Simulation summary

DFT-LDA predicts that zinc-blende SZn has an average volume per atom of 19 Å³/atom. When it is measured, the volume is 19.84 Å³/atom (diffraction).
MACE-MPA-0 (machine-learned potential) gives MgPb [Pmma] ((001) plane strained biaxially by +1.5%) an average volume per atom of 26 Å³/atom.
LDA (VWN) gives CdCePd [P-62m] a density of states within about 0.2 eV of the Fermi energy of 2.759 states/eV per atom, a spin polarisation near the Fermi level of 57.35 % and a maximum local spin moment of 0.510 μ_B.
GGA-PBE gives ordered Hf0.25Zr0.75O2 [I-42m] ((110) plane strained biaxially by +1.6%) a lattice parameter a of 5.120 Å, a c of 10.70 Å, a mass density of 6.872 g/cm^3, a mean NN distance of 2.062 Å, a shortest center-to-vertex distance in the Hf coordination polyhedron of 2.040 Å and a longest Hf–X distance (X = first-shell neighbor) of 2.061 Å.
r²SCAN gives a 2D slab of Mo3S4Se2 (strained +0.5% along both in-plane axes) (remark: doubtful) an IP of 6.1 eV.
r2SCAN+rVV10 predicts that Hf2SSeTe2 [P3m1] (remark: doubtful) has a density of states within about 0.2 eV of the Fermi energy of 0.274 states/eV per atom.
PBE+D3(BJ) gives Ga2SbBi [P4mm] (at 6 GPa) a lattice parameter a of 4.604 Å, a c of 4.192 Å, a mass density of 8.785 g/cm^3, a mean NN distance of 2.854 Å and a Ga-site bond length averaged over the 12 nearest neighbours of 3.170 Å.
r²SCAN gives Pd2SSeTe2 [Pm] a heat of formation of -0.3 eV atom⁻¹.
GGA-PBEsol predicts that ordered Nb0.5Ta0.5Si2 [F222] has a mass density of 7.422 g/cm^3, a mean NN distance of 2.542 Å, a lattice parameter a of 4.765 Å, a unit cell dimension b of 8.389 Å, a c of 8.645 Å and a Nb-site bond length averaged over the 14 nearest neighbours of 2.856 Å.
GGA-PBE gives ordered Hf0.5Zr0.5N [P3m1] (remark: doubtful: it includes the strain energy of another functional's geometry) an E − E(P-6m2 order, 25% unlike pairs) of -0.070 meV/atom.
rev-vdW-DF2 gives MgPbS2 [R3m] (at p = 1.5 GPa) a dilatation ΔV/V of -3.456 %.
SevenNet-l3i5+D3(BJ) (machine-learned potential) gives AlInO3 [C2/m] (at p = 2 GPa) an average volume per atom of 12 Å³/atom.
HSE gives As2O7Zn2 [C2/m] a calculated VBM–CBM gap of 3.6 eV.
GGA-PBEsol gives O6Pb2SSe [Pm] (under biaxial strain of +2% in the (010) plane, other dimensions fixed) a strain-induced change in total energy of 4.115 meV/atom and a mean biaxial stress (tension positive) of 2.138 GPa.
GGA-PBEsol gives theta-Ni2Si (at p = 10 GPa) a density of states within about 0.2 eV of the Fermi energy of 0.539 states/eV per atom.
GGA-PBEsol gives NiAl2 [P-3m1] a lattice parameter a of 2.782 Å, a c of 6.054 Å, a mass density of 4.612 g/cm^3 and a mean NN distance of 2.453 Å.